Computed values

At the HSE06 hybrid DFT level, a free-standing 2D crystal of InSbSeTe₂ shows an ionization energy of 5.31 eV.

According to DFT (PBE), monoclinic CuInW₂O₈ [P2] (uniaxial [001] strain of +2%) has a volume of 12.2 Å³ per atom. Measurements on unstrained CuInW2O8 (C2/c) find a volume of 11.68 Å³/atom (diffraction).

According to MACE-MPA-0 (machine-learned potential), NaAg4Br5 [C2/m] has a formation energy of -0.70 eV per atom.

According to DFT (PBE), triclinic CaGe₂O₅ [P-1] (uniaxial [010] strain of +3%) has a volume of 11.9 Å³ per atom. Measurements on unstrained CaGe2O5 (P-1) find a volume of 11.35 Å³/atom (diffraction).

At the PBE+D3(BJ) level, orthorhombic AgAlTe₂ [Amm2] (P = 2 GPa) shows a longest distance from Ag to its first shell of neighbours of 2.899 Å and a change in volume of -4.951 %.

At the HSE03 level, orthorhombic ZnInAlO₄ [Imma] (uniaxial [010] strain of -3%) shows a calculated smallest direct gap of 3.756 eV.

According to DFT (PBE), hcp Al [P63/mmc] has a density of states within about 0.2 eV of the Fermi level of 0.427 states/eV per atom and a mean Fermi velocity of 14.67 10⁵ m/s.

At the PBE+D3 level, CdZn2S3 [I-4m2] (+2% biaxial strain in the (001) plane, other dimensions held) shows a calculated band gap of 1.42 eV.

According to r2SCAN meta-GGA, hexagonal ZnReN₂ [P6₃/mmc] (remark: doubtful) has a density of 11.00 g/cm³, a lattice constant c of 12.30 Å and a mean distance from the Zn site to its 6 nearest neighbours of 2.409 Å.

At the r2SCAN meta-GGA level, ScInN2 [P3m1] shows a lowest optical phonon at the zone centre (negative if imaginary) of 127.1 cm⁻¹ and a mean electronic relative permittivity of 6.294.

At the DFT (PBEsol) level, orthorhombic ordered Hf₀.₄Zr₀.₄Ti₀.₂N [Immm] (-2% (010) biaxial strain) shows a longest distance from Ti to its first shell of neighbours of 2.257 Å and a strain normal to the (010) plane of 0.848 %.

According to DFT (PBEsol), Sr2ScNbO6 [Pmm2] has a volume of 13.2 Å³ per atom.

At the rev-vdW-DF2 level, trigonal ordered In₀.₈₇₅Ga₀.₁₂₅Te₀.₁₂₅Se₀.₈₇₅ [P3m1] shows a formation energy of -0.45 eV per atom.

At the mBJ level, BaPbZr2O6 [Pmm2] (-2% biaxial strain in the (001) plane) shows a calculated band gap of 4.36 eV.

According to r²SCAN+rVV10, hexagonal MoPBr [P-6m2] has a density of states within about 0.2 eV of the Fermi level of 0.903 states/eV per atom.

At the DFT (PBE) level, rhombohedral Li₂NiMn₃O₈ [R-3m] (+1% (0001) biaxial strain) (remark: not the ground state) shows a volume of 10.1 Å³ per atom.

According to rev-vdW-DF2, orthorhombic ordered W₀.₇₅Mo₀.₂₅SSe [Pmm2] has a longest distance from S to its first shell of neighbours of 2.434 Å.

At the DFT (PBEsol) level, rock-salt ScBi [Fm-3m] shows a density of states within about 0.2 eV of the Fermi level of 0.202 states/eV per atom and a mean Fermi velocity of 6.117 10⁵ m/s.

According to LAK, monoclinic ordered GeS₀.₂₅Se₀.₂₅Te₀.₅ [C2/m] (remark: doubtful: it includes the strain energy of another functional's geometry) has a formation energy of 0.15 eV per atom.

At the AM05 level, Cu2O [Pn-3m] shows a volume of 12.7 Å³ per atom. As measured, it has a volume of 12.96 Å³/atom (diffraction).

According to DFT (PBEsol), tetragonal ordered Hf₀.₂₅Zr₀.₇₅C [P4/mmm] (-1% (001) biaxial strain) has a lattice constant a of 3.258 Å, a lattice constant c of 9.350 Å, a density of 8.367 g/cm³, a mean distance to the nearest neighbour of 2.304 Å, a shortest distance from C to its first shell of neighbours of 2.304 Å and a longest distance from C to its first shell of neighbours of 2.356 Å.

According to r2SCAN meta-GGA, a free-standing 2D crystal of WTe₂ (biaxial in-plane strain ε = -0.5%) has a calculated smallest direct gap of 1.177 eV.

According to EAM (force field), Fe2Co3Pt3 [P4mm] has an elastic constant C44 of 99.25 GPa, a Poisson's ratio (Hill average) of 0.373, a longitudinal speed of sound in a polycrystal of 4.266 km/s, a transverse speed of sound in a polycrystal of 1.919 km/s and an elastic Debye temperature of 278.5 K.

At the GW (G0W0 from PBE) level, trigonal HfSSe [P3m1] shows a calculated band gap of 1.30 eV.

According to DFT (PBE), orthorhombic CoNi₃Si₈ [Cmmm] (uniaxial [001] strain of +1%) has a volume of 13.2 Å³ per atom.

At the DFT (PBEsol) level, Co2Pd2Mn [R3m] shows a density of 9.998 g/cm³, a mean distance to the nearest neighbour of 2.507 Å, a lattice constant a of 2.669 Å, a lattice constant c of 31.16 Å and a mean distance from the Mn site to its 12 nearest neighbours of 2.614 Å.

According to DFT (PBE), MgPbZnS3 [P3m1] (remark: doubtful: it includes the strain energy of another functional's geometry) has a formation energy of -0.77 eV per atom.

According to DFT (PBEsol), tetragonal CoNiIn₂ [P4/mmm] (-1.6% (001) biaxial strain) has a density of states within about 0.2 eV of the Fermi level of 0.575 states/eV per atom, a mean Fermi velocity of 4.546 10⁵ m/s, a spin polarisation near the Fermi level of -3.35 %, a largest spin moment on one atom of 0.578 μB, an energy relative to the unstrained cell of 2.266 meV/atom and a mean in-plane stress, positive in tension of -1.052 GPa.

At the PBE+D3 level, hexagonal CeHgSn [P6₃mc] shows a density of states within about 0.2 eV of the Fermi level of 2.681 states/eV per atom, a spin polarisation near the Fermi level of 69.33 % and a largest spin moment on one atom of 0.794 μB.

At the DFT-LDA level, alpha-ZrSi [Pnma] shows a formation energy of -1.03 eV per atom. In the lab, ZrSi (Pnma) shows a formation enthalpy of -35 kcal/mol, or -0.759 eV/atom (B27 orthorhombic).

At the DFT (PBEsol) level, cubic LaBe [Pm-3m] shows a calculated band gap of 0.00 eV.

At the DFT (PBE) level, trigonal SnPb₉Si₆ [P3m1] shows a formation energy of 0.42 eV per atom.